First-principles data

crystal	space group	case	lab value	theory	remark	result
tetragonal Hg₄ZnSe₂Te₃	I-4m2	-	-	HSE06 hybrid DFT	-	formation energy -0.4 eV/atom
orthorhombic MnCa₂O₃	Immm	-	-	HSE06 hybrid DFT	-	density of states within about 0.2 eV of the Fermi level 0.109 states/eV per atom; spin polarisation near the Fermi level 21.67 %; largest spin moment on one atom 3.037 μB
tetragonal Rh₅Ag₂	I4/mmm	+1% [001] uniaxial strain	-	r2SCAN meta-GGA	-	density of states within about 0.2 eV of the Fermi level 1.117 states/eV per atom; energy relative to the unstrained cell 0.809 meV/atom; uniaxial stress, positive in tension 1.746 GPa
tetragonal NiRh₂HgC	P4/mmm	-	-	MACE-MPA-0 (machine-learned potential)	-	shear modulus (Hill average) 69.25 GPa; Young's modulus (Hill average) 186.8 GPa; elastic constant C11 327.7 GPa; elastic constant C12 153.4 GPa; elastic constant C13 152.7 GPa; elastic constant C33 284.9 GPa
trigonal OsCa₂O₆	P-3	fixed Sr₂OsO₆ cell	-	HSE06 hybrid DFT	-	theoretical band gap 2.0 eV
zinc blende gallium(III) nitride	-	-	GaN (P63mc): thermal conductivity 195 W/(m K) (300 K, handbook value)	DFT (PBEsol)	-	mean lattice thermal conductivity at 300 K 206.9 W/(m K); mean lattice thermal conductivity at 300 K with a single isotope of each element 288.3 W/(m K)
CaSiTeO6	P-6c2	+4.5% uniaxial strain along [0001]	-	r²SCAN+D3(BJ)-ATM	without LO-TO splitting	highest zone-center phonon frequency 827 cm-1
orthorhombic IrPt₃Mo₄	Cmm2	-	-	PET-OMat-S (machine-learned potential)	-	lowest optical phonon at the zone centre (negative if imaginary) 96.04 cm⁻¹
Zr3B4	Immm	-	-	HSE06 hybrid DFT	-	theoretical band gap 0.0 eV
monoclinic AlGa₃PN₃	Pm	-0.8% [100] uniaxial strain	-	r2SCAN meta-GGA	-	lowest optical phonon at the zone centre (negative if imaginary) 100.0 cm⁻¹
L12 Ag₃Au	Pm-3m	-	-	rev-vdW-DF2	-	formation energy 0.0 eV/atom
tetragonal InCuBe₂S₄	I-42m	fixed Be₂CuGaS₄ cell	-	HSE06 hybrid DFT	-	theoretical smallest direct gap 3.176 eV
tetragonal scandium niobate (ScNbO₄)	I4₁/a	fixed YNbO₄ cell	unstrained ScNbO4 (monoclinic wolframite-type, P2/c): band gap 4.8 eV (powder, UV-vis diffuse reflectance)	HSE06 hybrid DFT	-	theoretical band gap 5.0 eV
rhombohedral ZnCd₂BeS₄	R3m	-2.4% [11-20] uniaxial strain	-	r2SCAN meta-GGA	-	static dielectric constant 9
tetragonal Ag₂KSbSe₄	I-42m	-1% isotropic strain within the (100) plane	-	HSE06 hybrid DFT	-	volume 29 Å³/atom
tetragonal Al₂CuW	P4/mmm	-	-	HSE06 hybrid DFT	-	density of states within about 0.2 eV of the Fermi level 0.455 states/eV per atom; mean Fermi velocity 5.749 10⁵ m/s
orthorhombic Ca₂MgS₃	Immm	-	-	DFT-LDA	-	formation energy -2.1 eV/atom
orthorhombic AlGaB₂N₄	Amm2	+0.8% isotropic strain within the (001) plane	-	DFT (PBEsol)	without LO-TO splitting	highest zone-center phonon frequency 929 cm-1
ScNi2	Fd-3m	-	-	AM05	-	density of states within about 0.2 eV of the Fermi level 0.724 states/eV per atom
monoclinic Pd₂B	C2/m	fixed Ni₂B cell	-	r²SCAN-L	-	density of states within about 0.2 eV of the Fermi level 0.231 states/eV per atom
RaS2	C2/c	+0.8% biaxial strain in the (001) plane	-	HISS	-	theoretical band gap 3.5 eV
tetragonal Ag₄Mg₂CaSr₅	I4/mmm	-	-	rev-vdW-DF2	-	volume 31 Å³/atom
hexagonal AlNaAsH	P6₃mc	pressurized to 9 GPa	-	PBE0	-	lowest optical phonon at the zone centre (negative if imaginary) 85.72 cm⁻¹
tetragonal CuAgAu	I4mm	-	-	r2SCAN meta-GGA	-	density of states within about 0.2 eV of the Fermi level 0.273 states/eV per atom; mean Fermi velocity 11.25 10⁵ m/s; Drude plasma energy (mean over directions) 8.477 eV; Drude plasma energy (in the basal plane) 8.655 eV; Drude plasma energy (along c) 8.109 eV; resistivity times mean free path, ρλ (mean over directions) 8.693 10⁻¹⁶ Ω m²